With optB88-vdW, we obtain for TlCN₂ (P6₃/mmc) (remark: doubtful) a DOS within ~0.2 eV of EF of 0.233 states/eV per atom. Calculations on VZrSi₂ (Pmc2₁) with vdW-DF-cx yield a DOS within ~0.2 eV of EF of 0.669 states/eV per atom. With MS2, we obtain for B2 AlSc a DOS within ~0.2 eV of EF of 0.345 states/eV per atom, a Fermi-surface average of vF of 5.090 10⁵ m/s, an arithmetic mean of the Voigt and Reuss shear moduli of 47.75 GPa, a Young's modulus (Voigt–Reuss–Hill average) of 119.8 GPa, an elastic constant C11 of 98.78 GPa and an elastic constant C12 of 72.50 GPa. With GGA-PBE, we obtain for Pt₂Si (P6₃/mmc) a DOS within ~0.2 eV of EF of 0.397 states/eV per atom. With GGA-PBE, we obtain for ordered Hf₀.₇₅Ti₀.₂₅C (Pmmm) a DOS within ~0.2 eV of EF of 0.137 states/eV per atom. Calculations on RuCaSrO₄ (I4mm) with GGA-PBEsol yield a DOS within ~0.2 eV of EF of 0.448 states/eV per atom. With AM05, we obtain for B2 AlNi (Pm3̄m) (+3% shear strain between [110] and [001]) a DOS within ~0.2 eV of EF of 0.409 states/eV per atom, a Fermi-surface average of vF of 7.362 10⁵ m/s, a strain energy per atom of 4.284 meV per atom and a σ_shear of 3.893 GPa. With GGA-PBEsol, we obtain for Si₂CGe (Pm) (+0.8% uniaxial strain along [001]) a DOS within ~0.2 eV of EF of 0.088 states/eV per atom. With GGA-PBEsol, we obtain for V3Sb (Pm-3n) (on the lattice of Ta3Sb) (remark: doubtful) a DOS within ~0.2 eV of EF of 0.889 states/eV per atom. With rev-vdW-DF2, we obtain for RuMo (P6̄m2) a DOS within ~0.2 eV of EF of 0.927 states/eV per atom and a Fermi-surface average of vF of 5.034 10⁵ m/s. With optB86b-vdW, we obtain for NiSi (Pmmn) a DOS within ~0.2 eV of EF of 0.288 states/eV per atom, a Fermi-surface average of vF of 5.869 10⁵ m/s and a ΔE (vs. P213 phase) of -54.00 meV per atom. With revPBE, we obtain for ordered NaAlSi₀.₅Sn₀.₅ (P4mm) (remark: doubtful) a DOS within ~0.2 eV of EF of 0.178 states/eV per atom. With MS2, we obtain for AlRe₂ (I4/mmm) a DOS within ~0.2 eV of EF of 0.444 states/eV per atom and a Fermi-surface average of vF of 4.900 10⁵ m/s. With GGA-PBE, we obtain for RuTiCa₂O₆ (P4/mmm) (on the lattice of Sr2TiRuO6) a DOS within ~0.2 eV of EF of 0.382 states/eV per atom. Calculations on MoNbCN (C2) (-3% biaxial strain in the (001) plane, other dimensions held) with rSCAN yield a DOS within ~0.2 eV of EF of 0.150 states/eV per atom, a strain energy per atom of 55.42 meV per atom and a mean in-plane stress (negative in compression) of -29.66 GPa. Calculations on CdPbTe₂ (R3̄m) (+2.4% uniaxial strain along [0001], other dimensions held) with GGA-PBE yield a DOS within ~0.2 eV of EF of 0.081 states/eV per atom. With GGA-PBE, we obtain for Sr2CoTeO6 (I4/m) a DOS within ~0.2 eV of EF of 0.526 states/eV per atom, a spin polarization P close to the Fermi level of -99.38 % and a max. atomic spin moment ms of 2.662 Bohr magnetons. When Sr2CoTeO6 (P21/c) is measured, the ordered moment is 2.25 μB (for Co, 4 K, neutron powder diffraction). With GGA-PBE, we obtain for fcc Fe (remark: not the ground state) a DOS within ~0.2 eV of EF of 1.480 states/eV per atom, a Fermi-surface average of vF of 3.770 10⁵ m/s, a spin polarization P close to the Fermi level of 15.13 %, an arithmetic mean of the Voigt and Reuss shear moduli of 138.1 GPa, a Young's modulus (Voigt–Reuss–Hill average) of 340.0 GPa and an elastic constant C11 of 334.2 GPa. When it is measured, the Young's modulus is 120 GPa (austenite (fcc), 1185 K, dynamic technique) and the C11 is 154 GPa (fcc, 1428 K). When Fe (bcc, Im-3m) is measured, the shear modulus is 81.6 GPa. With WC, we obtain for NiPdPt₂Co₂ (C2/m) (-1% biaxial strain in the (001) plane) a DOS within ~0.2 eV of EF of 1.090 states/eV per atom, a spin polarization P close to the Fermi level of -57.63 % and a max. atomic spin moment ms of 1.958 Bohr magnetons. With r2SCAN+SOC, we obtain for InAgZr₂ (P4mm) a DOS within ~0.2 eV of EF of 0.755 states/eV per atom and a Fermi-surface average of vF of 3.624 10⁵ m/s. With PBE+D3(BJ), we obtain for Zr₃SSe₄Te (P3m1) a DOS within ~0.2 eV of EF of 0.166 states/eV per atom. Calculations on NiYC₂ (Amm2) with r²SCAN yield a DOS within ~0.2 eV of EF of 0.274 states/eV per atom and a Fermi-surface average of vF of 3.983 10⁵ m/s. With GGA-PBEsol, we obtain for Ni₂La₃B₂N₃ (I4/mmm) (-1.2% biaxial strain in the (001) plane) a DOS within ~0.2 eV of EF of 0.404 states/eV per atom, a strain energy per atom of 3.474 meV per atom and a mean in-plane stress (negative in compression) of -3.200 GPa. With GGA-PBEsol, we obtain for CeB₃C₃ (R3m) (remark: doubtful) a DOS within ~0.2 eV of EF of 0.534 states/eV per atom, a spin polarization P close to the Fermi level of 23.27 % and a max. atomic spin moment ms of 0.121 Bohr magnetons. Calculations on Cr₄C₃N (Pm3̄m) with GGA-PBE (remark: not the ground state) yield a DOS within ~0.2 eV of EF of 0.851 states/eV per atom, a spin polarization P close to the Fermi level of 42.12 % and a max. atomic spin moment ms of 1.577 Bohr magnetons. With GGA-PBE, we obtain for Cr₂CN (P4/mmm) (remark: not the ground state) a DOS within ~0.2 eV of EF of 0.733 states/eV per atom, a Fermi-surface average of vF of 2.479 10⁵ m/s, a spin polarization P close to the Fermi level of 36.02 %, an arithmetic mean of the Voigt and Reuss shear moduli of 129.9 GPa, a Young's modulus (Voigt–Reuss–Hill average) of 330.6 GPa and an elastic constant C11 of 440.1 GPa. With optB88-vdW, we obtain for Al₄AuMn (I422) a DOS within ~0.2 eV of EF of 0.429 states/eV per atom and a max. atomic spin moment ms of 2.006 Bohr magnetons. Calculations on IrNi3GeSi3 (Pm) (+1.5% biaxial strain in the (001) plane) with GGA-PBEsol yield a DOS within ~0.2 eV of EF of 0.289 states/eV per atom, a strain energy per atom of 5.133 meV per atom and a mean in-plane stress (negative in compression) of 4.277 GPa. Calculations on WTa (Cmmm) with GGA-PBE yield a DOS within ~0.2 eV of EF of 0.766 states/eV per atom, a Fermi-surface average of vF of 6.241 10⁵ m/s, an arithmetic mean of the Voigt and Reuss shear moduli of 75.88 GPa, a Young's modulus (Voigt–Reuss–Hill average) of 206.5 GPa, a ν_VRH of 0.360 and a longitudinal sound velocity vl (polycrystalline) of 4.424 km s⁻¹. With DFT-LDA, we obtain for SiC (Fm-3m) (on the lattice of GeC) a DOS within ~0.2 eV of EF of 0.293 states/eV per atom, a Fermi-surface average of vF of 6.064 10⁵ m/s, an elastic constant C11 of 80.03 GPa, an elastic constant C12 of 97.10 GPa and an elastic constant C44 of 193.8 GPa. With GGA-PBEsol, we obtain for Au₂Ni₅ (C2/m) (-3% biaxial strain in the (001) plane) a DOS within ~0.2 eV of EF of 1.663 states/eV per atom, a spin polarization P close to the Fermi level of -76.84 % and a max. atomic spin moment ms of 0.554 Bohr magnetons. With PBE+SOC, we obtain for Re₃N (P6̄m2) a DOS within ~0.2 eV of EF of 0.454 states/eV per atom and a Fermi-surface average of vF of 5.684 10⁵ m/s.